monoclinic Ag-Cu-Ni-Sn compound AgCu₄NiSn₂ [Pm, #6], ε_biax = +2% in the (010) plane by PBEsol → volume 15 Å³ per atom
CuAu-type NiPt by LDA → density of states within about 0.2 eV of the Fermi level 1.751 states/eV per atom, mean Fermi velocity 2.933 10⁵ m/s, spin polarisation near the Fermi level -25.12 %, largest spin moment on one atom 0.494 μB [expt.: Ni0.5Pt0.5 (alloy, Fm-3m): ordered moment 0.28 μB (for Ni, magnetic diffuse neutron scattering)]
o-MAX TiMo₂AlC₂ by r2SCAN → energy of formation -0.6 eV per atom
trigonal TiVCSi [P-3m1, #164], -2.4% axial strain in the [0001] direction by r2SCAN → lattice constant a 3.019 Å, lattice constant c 12.05 Å, density 4.849 g/cm³, mean distance to the nearest neighbour 2.184 Å, shortest distance from V to its first shell of neighbours 2.041 Å, longest distance from V to its first shell of neighbours 2.041 Å
tetragonal Sc-Ti-Pd compound Sc₃TiPd₄ [I4/mmm, #139] by PET-MAD-S 1.6 (machine-learned potential) (remark: without LO-TO splitting) → top optical phonon 258 cm⁻¹
orthorhombic Cu₃SeF₈ [C222, #21] by r2SCAN → energy of formation -1.5 eV per atom
trigonal niobium cobalt silicide Nb₂Co₄Si₃ [P-3m1, #164], lattice parameters set to Nb₂Co₄Al₃ values by HSE06 → net moment 0.7 μB per atom
monoclinic Pt-Co-Rh-Cu compound Pt₄CoRhCu₈ [P2/m, #10] by SOGGA → density of states within about 0.4 eV of the Fermi level 0.636 states/eV per atom, spin polarisation near the Fermi level -26.12 %, largest spin moment on one atom 1.655 μB
tetragonal cadmium silicon diphosphide (CdSiP₂) [P-4m2, #115] by PBEsol → volume 21 Å³ per atom
orthorhombic ytterbium ruthenium oxide YbRuO₃ [Pnma, #62] by PBEsol → density of states within about 0.4 eV of the Fermi level 1.935 states/eV per atom, spin polarisation near the Fermi level -58.74 %, largest spin moment on one atom 0.715 μB
rhombohedral lead tin zinc telluride Pb₂SnZnTe₄ [R-3m, #166] by SCAN → density of states within about 0.2 eV of the Fermi level 0.060 states/eV per atom
tetragonal Hf-Ti-Co-In compound HfTiCoIn [P4mm, #99] by PBEsol → theoretical band gap 0.0 eV
yuanjiangite (SnAu) by LDA → elastic constant C13 74.19 GPa, elastic constant C33 185.0 GPa, elastic constant C44 33.20 GPa, Poisson's ratio (Hill average) 0.388, longitudinal speed of sound in a polycrystal 3.360 km/s, transverse speed of sound in a polycrystal 1.436 km/s [expt.: Poisson's ratio 0.3 (δ, bulk specimen, resonance)]
triclinic C₁₈H₁₂N₂Se₂ [P-1, #2] by rVV10 → lattice constant a 3.512 Å, lattice constant b 8.071 Å, lattice constant c 13.00 Å, density 1.923 g/cm³, mean distance to the nearest neighbour 1.201 Å, shortest distance from C to its first shell of neighbours 1.088 Å
hexagonal Ti-Mo-Co compound TiMoCo₆ [P-6m2, #187] by SevenNet-l3i5 (machine-learned potential) → volume 12 Å³ per atom
Cd3Mg3S2Te4 [Pm] by PBEsol → hole mass (harmonic mean over directions) 0.298 m_e